We ran r2SCAN meta-GGA on Co₃PtSiGe in Pm (at the lattice parameters of Co₃NiSiGe) and found that its total magnetic moment per atom is 0.38 Bohr magnetons per atom.
We ran GLLB-SC on ordered Hg₀.₂₅Cd₀.₇₅S in P3m1 and found that its harmonic mean of the directional hole effective masses is 0.341 m₀.
We ran BKS (force field) on β-tridymite silica and found that its atomic volume is 16.9 Å³ per atom. Experiment gives it a volume of 15.23 Å³/atom (diffraction).
When Mg₃SeTe₂ in P6̄m2 is calculated with r2SCAN meta-GGA, the computed minimum direct energy gap is 1.858 eV.
We ran GLLB-SC on ordered NaTa₀.₅Nb₀.₅O₃ in Fm3̄m and found that its computed minimum direct energy gap is 4.173 eV.
When ordered AlTe₀.₂₅Se₀.₂₅S₀.₅ in P3m1 (at the lattice parameters of Ga₄TeSeS₂) is calculated with rVV10, the computed bandgap energy is 0.91 eV.
When β-Mg3As2 in P-3m1 (-1% biaxial strain in the (10-10) plane) is calculated with DFT (PBEsol), the harmonic mean of the directional hole effective masses is 0.169 m₀, the total energy per atom referenced to zero strain is 1.224 meV atom⁻¹ and the average in-plane stress (tensile positive) is -0.924 GPa.
We ran SevenNet-l3i5 (machine-learned potential) on K₂AgSbBr₆ in Fm3̄m and found that its atomic volume is 35.6 Å³ per atom.
When Lu₂AgTl in Fm3̄m (pressurized to 6 GPa) is calculated with r2SCAN meta-GGA (remark: doubtful: the pseudopotential, basis or grid may have caused an error; without LO-TO splitting), the highest phonon wavenumber at q = 0 (without LO–TO splitting) is 115 cm-1.
When BiRuTi₂O₆ in R3 is calculated with DFT (PBE), the E_f is -1.90 eV per atom.
When Ti₂P₂As₃Cl₃ in Cm is calculated with DFT-LDA, the E_f is -0.69 eV per atom.
When InBN₂ in Amm2 is calculated with MACE-MPA-0 (machine-learned potential) (remark: doubtful: it includes the strain energy of another functional's geometry), the E_f is 0.08 eV per atom.
We ran HSE03 on Cs2RbLaCl6 in Fm-3m and found that its computed bandgap energy is 5.86 eV.
When ScSe in P-3m1 (-1% biaxial strain in the (0001) plane) is calculated with DFT-LDA, the density of states within about 0.4 eV of the Fermi energy is 0.466 states/eV per atom.
When silicon carbide in P3m1 is calculated with PBE0@PBE, the computed minimum direct energy gap is 4.562 eV. Experimentally, SiC (cubic, F-43m) has a smallest direct gap of 6.0 eV (300 K).
We ran DFT (PBE) on CsAuAgCl₃ in Ama2 and found that its electron band mass is 0.99 m₀.
We ran DFT (PBE) on NaCa4AsO3 in P-6m2 and found that its atomic volume is 23.8 Å³ per atom.
We ran MACE-MPA-0 (machine-learned potential) on Mg4S3Te in P3m1 and found that its atomic volume is 25.9 Å³ per atom.
When GaSn in I-4m2 is calculated with r2SCAN meta-GGA, the min. optical phonon freq. at Γ (imag. as negative) is 33.80 cm-1.
When YGaN2 in P3m1 is calculated with DFT (PBE), the modulus of rigidity (Hill average) is 37.57 GPa, the Young's modulus (Voigt–Reuss–Hill average) is 101.9 GPa, the C11 is 174.2 GPa, the C12 is 82.77 GPa and the C13 is 94.82 GPa.
We ran HSE03 on SnSi5 in P21/m (-2% biaxial strain in the (001) plane) and found that its computed minimum direct energy gap is 0.355 eV.
When ordered W₀.₅Mo₀.₅S₂ in P6̄m2 (-1.5% equibiaxial strain in (0001)) is calculated with DFT-LDA, the computed minimum direct energy gap is 1.805 eV. When unstrained W0.5Mo0.5S2 (alloy, 2H, P63/mmc) is measured, the smallest direct gap is 1.94 eV (80 K, reflectance spectroscopy).
We ran DFT (PBE) on mu-Nb₇Co₆ ((0001) in-plane biaxial strain of +4.5%, no out-of-plane cell relaxation) and found that its density of states within about 0.4 eV of the Fermi energy is 1.230 states/eV per atom, its total energy per atom referenced to zero strain is 74.54 meV atom⁻¹ and its average in-plane stress (tensile positive) is 17.23 GPa.
We ran DFT (PBEsol) on K2NiF4-type strontium orthostannate in I4/mmm (+2.4% equibiaxial strain in (100)) and found that its min. optical phonon freq. at Γ (imag. as negative) is 62.15 cm-1.